NaSiBO4 (P63): theory against experiment

### Volume
| source | value | notes |
|---|---|---|
| r2SCAN+rVV10 | 10.1 Å³/atom | calculated |
| r²SCAN | 10.23 Å³/atom | calculated |
| measured | 10.25 Å³/atom | diffraction |